crystal & space group & system & experiment & theory & remark & result \\
\hline
theta-TaN & P$\bar{6}$m2, No. 187 & - & - & vdW-DF3-opt2 & - & N(E) within ~0.2 eV of E$_F$ 0.034 states/eV per atom \\
Ba2MgMoO6 & Fm-3m & - & band gap = 2.7 eV (powder, diffuse reflectance) & HSE06 hybrid DFT & - & theoretical VBM–CBM gap 3.49 eV \\
HfTiNb2Si4 & Pmmm & - & - & optB88-vdW & - & theoretical VBM–CBM gap 0.00 eV \\
Fe$_4$EuCaSi$_4$ & Cmmm, No. 65 & biaxially strained by -2% in the (010) plane & - & HSE06 hybrid DFT & - & theoretical VBM–CBM gap 0.00 eV \\
Co$_7$Mo & P$\bar{6}$m2, No. 187 & - & - & r2SCAN meta-GGA & doubtful & elastic modulus C$_{13}$ 136.5 GPa; elastic modulus C$_{33}$ 246.6 GPa; elastic modulus C$_{44}$ 91.46 GPa; largest on-site spin moment 2.022 Bohr magnetons; Poisson's ratio (Voigt–Reuss–Hill average) 0.321; longitudinal wave velocity of the polycrystalline aggregate 5.793 km/s \\
C$_{22}$H$_{24}$S$_2$ & P$\bar{1}$, No. 2 & at 3 GPa & - & HSE06+D3 & - & theoretical VBM–CBM gap 3.18 eV \\
HfTi$_3$CN$_3$ & P4/mmm, No. 123 & +1.5% strain applied along the [110] axis & - & HSE06 hybrid DFT & - & N(E) within ~0.2 eV of E$_F$ 0.294 states/eV per atom; strain energy 3.564 meV atom⁻¹; uniaxial stress σ (positive in tension) 7.478 GPa \\
RhMn$_4$La$_2$B$_4$ & Fmmm, No. 69 & - & - & PBEsol+DMFT & - & largest lasting magnetic moment of any d shell in the paramagnetic regime 1.916 Bohr magnetons; maximum instantaneous local moment of a d shell 2.559 Bohr magnetons \\
AuRbCs$_4$O$_2$S & P4/mmm, No. 123 & - & - & AM05 & - & cell volume per atom 35.0 Å3/atom \\
Hg$_3$Mg$_2$S$_4$Se & Imm2, No. 44 & - & - & TPSS & - & theoretical VBM–CBM gap 0.74 eV \\
HP1-SiS2 & P21/c & - & SiS2 (I-42d): volume = 21.34 Å³/atom (diffraction) & MACE-MPA-0+D3(BJ) (machine-learned potential) & - & cell volume per atom 23.2 Å3/atom \\
InCo$_4$Sc$_5$ & P4/mmm, No. 123 & - & - & DFT (PBEsol) & - & elastic modulus C$_{44}$ 56.74 GPa; Poisson's ratio (Voigt–Reuss–Hill average) 0.311; longitudinal wave velocity of the polycrystalline aggregate 5.349 km/s; polycrystalline shear wave velocity 2.799 km/s; Debye temperature from elastic wave velocities 370.1 K \\
Ti$_8$W & I4/mmm, No. 139 & - & - & r2SCAN meta-GGA & - & N(E) within ~0.2 eV of E$_F$ 1.894 states/eV per atom \\
Ni$_5$FeAs & P4/mmm, No. 123 & at 7.5 GPa & - & HSE06 hybrid DFT & - & N(E) within ~0.2 eV of E$_F$ 0.155 states/eV per atom; near-E$_F$ spin polarization 3.63 %; largest on-site spin moment 3.547 Bohr magnetons \\
AlMn$_4$C$_2$As & P$\bar{6}$m2, No. 187 & non-spin-polarized & - & DFT (PBEsol) & - & cell volume per atom 10.6 Å3/atom \\
Cd$_4$Pd$_2$CaSrSi$_2$ & C2, No. 5 & - & - & r2SCAN meta-GGA & - & formation energy from the elements -0.40 eV per atom \\
In$_4$AgCuNi$_6$ & I4/mmm, No. 139 & lattice parameters set to Ni$_6$CuAgAl$_4$ values & - & HSEsol & - & N(E) within ~0.4 eV of E$_F$ 0.281 states/eV per atom \\
Mn$_4$ScLuC$_4$ & F222, No. 22 & (001) plane strained biaxially by +3.6%, remaining dimensions unchanged & - & r2SCAN meta-GGA & - & mean nearest-neighbour distance 2.042 angstrom; distance from carbon to the closest atom in its first coordination shell 1.917 angstrom; longest C bond length in the first coordination shell 2.052 angstrom \\
Cu$_2$YMg & Fm$\bar{3}$m, No. 225 & - & - & PET-OMat-S (machine-learned potential) & - & formation energy from the elements -0.20 eV per atom \\
Ni2Co7 & Immm & - & - & r2SCAN meta-GGA & - & N(E) within ~0.2 eV of E$_F$ 0.812 states/eV per atom; near-E$_F$ spin polarization -67.62 %; largest on-site spin moment 1.968 Bohr magnetons \\
C$_4$Te$_6$ & P2$_1$/c, No. 14 & - & - & HSE06+D3(BJ) & doubtful: it relaxed to a cell whose proportions differ from the given one's by over 8% & theoretical VBM–CBM gap 0.56 eV \\
Ta2Si & I4/mcm & - & - & rev-vdW-DF2 & - & N(E) within ~0.2 eV of E$_F$ 0.556 states/eV per atom \\
ZnCu$_2$GeS$_4$ & Ama2, No. 40 & - & - & r2SCAN meta-GGA & - & cell volume per atom 18.9 Å3/atom \\
Co$_3$Fe$_2$Mn & C2/m, No. 12 & - & - & HSE06 hybrid DFT & - & theoretical VBM–CBM gap 0.00 eV \\
Al$_3$NiPt$_2$Hf$_3$ & P$\bar{6}$2m, No. 189 & +0.8% strain applied along the [0001] axis & - & DFT-LDA & - & cell volume per atom 16.1 Å3/atom \\
TiC & P-6m2 & - & TiC (Fm-3m): volume = 10.13 Å³/atom (diffraction) & r2SCAN meta-GGA & - & cell volume per atom 10.8 Å3/atom \\
BiCdAsO$_5$ & P$\bar{1}$, No. 2 & biaxially strained by +1.5% in the (001) plane & - & r2SCAN meta-GGA & - & strain energy 1.787 meV atom⁻¹; avg. in-plane stress (+ = tension) 1.554 GPa \\
Mn$_3$NbHfGe$_4$ & Fmm2, No. 42 & - & - & r2SCAN meta-GGA & - & N(E) within ~0.2 eV of E$_F$ 0.418 states/eV per atom; near-E$_F$ spin polarization 34.26 %; largest on-site spin moment 2.499 Bohr magnetons \\
Al$_3$GaNAs$_3$ & P3m1, No. 156 & - & - & M06 & - & theoretical lowest direct band-gap energy E$_{dir}$ 0.864 eV \\
TiZrO$_4$ & Pmmm, No. 47 & -1.2% strain applied along the [010] axis & unstrained TiZrO4 (orthorhombic, Pbcn): density = 5.15 g/cm³ (theoretical density from unit cell) & r2SCAN meta-GGA & - & lattice parameter a 3.140 angstrom; b-axis length 6.609 angstrom; c-axis length 6.721 angstrom; density 4.836 g/cm³; mean nearest-neighbour distance 2.003 angstrom; distance from oxygen to the closest atom in its first coordination shell 1.940 angstrom \\
NiCoFe$_8$ & P3m1, No. 156 & - & - & EAM (force field) & - & cell volume per atom 11.7 Å3/atom \\
LaGaO3 & Imma & - & LaGaO3 (Pnma): volume = 11.78 Å³/atom (diffraction) & r2SCAN meta-GGA & - & cell volume per atom 11.8 Å3/atom \\